When BeCu2SnTe4 (I-4) ([100] axis strained uniaxially by -0.8%) is calculated with r2SCAN meta-GGA, the atomic volume is 27.0 Å^3/atom.
We ran PET-OMat-S (machine-learned potential) on Pt3Ga (R-3m) and found that its atomic volume is 15.3 Å^3/atom. In experiments on Pt3Ga (P4/mbm), the volume is 14.76 Å³/atom (diffraction).
When LaPbSbO6 (P312) (under 20 GPa) is calculated with r2SCAN meta-GGA, the atomic volume is 13.1 Å^3/atom.
When Ni2VSi3 (P-4m2) is calculated with DFT (PBEsol), the atomic volume is 13.1 Å^3/atom.
We ran r2SCAN meta-GGA on In3Ga2AsSb4 (R3m) (-1.5% uniaxial strain along [0001]) and found that its atomic volume is 31.1 Å^3/atom.
When La4Sc (R-3m) (under 1 GPa) is calculated with HSE06 hybrid DFT, the atomic volume is 34.4 Å^3/atom.
When CdCN2 (R-3m) is calculated with DFT-LDA, the atomic volume is 8.6 Å^3/atom.
When HfNiBi (F-43m) (-1.5% biaxial strain in the (110) plane) is calculated with mBEEF, the atomic volume is 19.2 Å^3/atom.
We ran WC on CaLi2In (Fm-3m) and found that its atomic volume is 21.6 Å^3/atom.
When PtS2 (R-3m) (-3.6% equibiaxial strain in (0001)) is calculated with r2SCAN+D3(BJ), the atomic volume is 18.7 Å^3/atom. Measurements on unstrained PtS2 (P-3m1) find a volume of 18.26 Å³/atom (diffraction).
When LaMoN3 (Pmc21) is calculated with HSE06 hybrid DFT, the atomic volume is 13.7 Å^3/atom.
When CaMgAsCl (R-3m) is calculated with vdW-DF3-opt1, the atomic volume is 23.8 Å^3/atom.
When IrAl7 (Pmmm) is calculated with GAM, the atomic volume is 14.8 Å^3/atom.
When LaIn4AgS8 (R3m) is calculated with r2SCAN meta-GGA, the atomic volume is 24.4 Å^3/atom.
When CoNi5 (P4/mmm) ([110] axis strained uniaxially by -1.6%) is calculated with r2SCAN meta-GGA, the atomic volume is 10.5 Å^3/atom.
We ran SCAN on PtAg3 (Pm-3m) (under 2 GPa) and found that its atomic volume is 16.2 Å^3/atom.
When Fr2K2OBrCl (I4mm) is calculated with DFT (PBEsol), the atomic volume is 34.6 Å^3/atom.
When Mg5Pd (P-62m) is calculated with optB88-vdW, the atomic volume is 19.6 Å^3/atom.
When Li2BaCdSb2 (C2/m) is calculated with r2SCAN meta-GGA, the atomic volume is 26.2 Å^3/atom.
We ran vdW-DF3-opt2 on Hf3W2 (R-3m) and found that its atomic volume is 18.9 Å^3/atom.
We ran r2SCAN meta-GGA on FrOsF6 (R-3m) and found that its atomic volume is 19.6 Å^3/atom.
When TaAuAl (P4/nmm) is calculated with DFT (PBEsol), the atomic volume is 16.8 Å^3/atom.
When KSbO2 (C2/c) is calculated with DFT (PBEsol), the atomic volume is 18.4 Å^3/atom.
We ran HSE06 hybrid DFT on SiGeO4 (P1) (at 2 GPa) and found that its atomic volume is 12.7 Å^3/atom.
We ran PET-OMAD-S (machine-learned potential) on Ag2CdSiSe3Te (Cm) and found that its atomic volume is 26.2 Å^3/atom.
We ran MACE-MPA-0 (machine-learned potential) on Ir2RhAl3 (Cmmm) and found that its atomic volume is 13.6 Å^3/atom.
When YTiRh2 (P4/mmm) is calculated with HSE06 hybrid DFT, the atomic volume is 17.1 Å^3/atom.
When FeCo2Ir6 (P-31m) is calculated with r2SCAN meta-GGA (remark: not the ground state), the atomic volume is 13.4 Å^3/atom.
We ran r2SCAN meta-GGA on BiGaO3 (Cm) and found that its atomic volume is 13.0 Å^3/atom.
When La3N2S (C2/m) is calculated with DFT (PBEsol), the atomic volume is 20.1 Å^3/atom.
When ordered K0.5Na0.5AuS (Amm2) is calculated with vdW-DF, the atomic volume is 27.1 Å^3/atom.
We ran SevenNet-0 (machine-learned potential) on CuHg2InSe4 (I-4) (-0.5% equibiaxial strain in (001)) and found that its atomic volume is 28.0 Å^3/atom.